[PET-OMat-S+D3(BJ) (machine-learned potential)] Ba3 O9 Ti2 Zr1 (Amm2, no. 38), under biaxial strain of -0.5% in the (001) plane: volume = 13.5 Å³ per atom
[PET-OMat-S (machine-learned potential)] Np1 Sb1 (P4/mmm, no. 123): volume = 25.8 Å³ per atom [measured: Np1 Sb1 (Fm-3m): volume = 30.58 Å³/atom (diffraction)]
[r2SCAN-L] Be1 Te7 Zn6 (R3, no. 146): volume = 27.8 Å³ per atom
[DFT (r2SCAN)] Zr3CoPd2Ge3 (Amm2): volume = 16.6 Å³ per atom
[DFT (r2SCAN)] As1 Ga2 In3 P4 (I4̄m2, no. 119), P = 3 GPa: volume = 23.0 Å³ per atom
[hybrid DFT (HSE06)] Cu2 Pt2 Zn1 (R3̄m, no. 166): volume = 13.8 Å³ per atom
[optPBE-vdW] Au1 Ni1 Pt1 Zn1 (P4/mmm, no. 123), magnetic ordering: ferromagnetic: volume = 14.8 Å³ per atom
[rev-vdW-DF2] bismuthinite (Bi₂S₃): volume = 25.0 Å³ per atom [measured: volume = 24.91 Å³/atom (diffraction)]
[DFT (r2SCAN)] Co6 Nb7 (R3̄m, no. 166), P = 12 GPa: volume = 13.4 Å³ per atom
[GFN1-xTB (tight binding)] As3 Bi1 Ga4 (Amm2, no. 38), atomic ordering with Amm2 symmetry: volume = 27.4 Å³ per atom
[DFT-PBEsol] Ag5 Sr1 Y4 (P4/mmm, no. 123): volume = 23.9 Å³ per atom
[MACE-MPA-0 (machine-learned potential)] Nb3Au (Pm-3n): volume = 17.8 Å³ per atom [measured: volume = 17.73 Å³/atom (diffraction)]
[DFT-PBEsol] C2 V2 Zr1 (Immm, no. 71): volume = 12.1 Å³ per atom
[r2SCAN+rVV10] Mo2ZrSnS8 (P2/m): volume = 20.6 Å³ per atom
[N12] Pb4 S6 Se1 Sn3 (Cm, no. 8), P = 4 GPa: volume = 24.0 Å³ per atom
[PET-MAD-S 1.6 (machine-learned potential)] MgCu2O3 (Pmmn): volume = 9.9 Å³ per atom [measured: volume = 9.94 Å³/atom (diffraction)]
[LAK] Sc1 Te1 (P6₃/mmc, no. 194): volume = 26.4 Å³ per atom [measured: volume = 24.71 Å³/atom (293 K, diffraction)]
[DFT (r2SCAN)] MgSn3C4N8 (R-3m): volume = 14.7 Å³ per atom
[vdW-DF2] Sb4 Sc2 Zn1 (P4̄m2, no. 115), under biaxial strain of -1.6% in the (001) plane: volume = 27.1 Å³ per atom
[r2SCAN+D3(BJ)] Al2 Ca2 Te5 (P3̄m1, no. 164): volume = 32.7 Å³ per atom
[DFT (r2SCAN)] Ta4RhFe3 (P4/mmm): volume = 14.9 Å³ per atom
[PET-OMat-S (machine-learned potential)] Fe3PtPd2Ni2 (Amm2): volume = 13.1 Å³ per atom
[DFT (LDA)] Bi1 Cl6 Cr1 (C2, no. 5), ferromagnetic alignment: volume = 23.5 Å³ per atom
[PET-MAD-S 1.6 (machine-learned potential)] ZnBi2O6 (C2): volume = 12.8 Å³ per atom